InSn2Te3 in C2/m by r²SCAN => average volume per atom 31.5 Å3/atom
orthorhombic AuBr$_{3}$ClRb$_{2}$ in Amm2 by PET-MAD-S 1.6 (machine-learned potential) => average volume per atom 36.2 Å3/atom
CdN6 in C2 by r²SCAN (remark: doubtful: two programs disagree under PBEsol) => average volume per atom 14.3 Å3/atom
Ruddlesden–Popper O$_{10}$Sr$_{4}$Ti$_{3}$, -1% biaxial strain in the (001) plane by PET-OMAD-S (machine-learned potential) => average volume per atom 12.3 Å3/atom
tetragonal Li$_{6}$S$_{2}$Se in I4/mmm by PET-OMAD-S+D3(BJ) (machine-learned potential) => average volume per atom 14.9 Å3/atom
Be3Zn3S5Se in P3m1, -1% biaxial strain in the (0001) plane by PET-MAD-S 1.6 (machine-learned potential) => average volume per atom 17.2 Å3/atom
Ga4AlAs3Sb2 in R3m, +2.4% biaxial strain in the (10-10) plane by PET-OMAD-S+D3(BJ) (machine-learned potential) => average volume per atom 24.9 Å3/atom
monoclinic AlAuS$_{2}$ in P2/c, +1.5% uniaxial strain along [001] by r²SCAN => average volume per atom 19.0 Å3/atom
monoclinic CTaZr in P2$_{1}$/m by GGA-PBEsol => average volume per atom 15.0 Å3/atom
10H-silicon carbide in P3m1, at 4 GPa by OFR2 => average volume per atom 10.2 Å3/atom; vs expt.: SiC (P3m1) at ambient pressure: volume 10.34 Å³/atom (diffraction)
trigonal ditantalum silicide in P$\bar{3}$m1 by r²SCAN+SOC => average volume per atom 17.5 Å3/atom
In2SnSe4 in C2/m by BLYP => average volume per atom 31.1 Å3/atom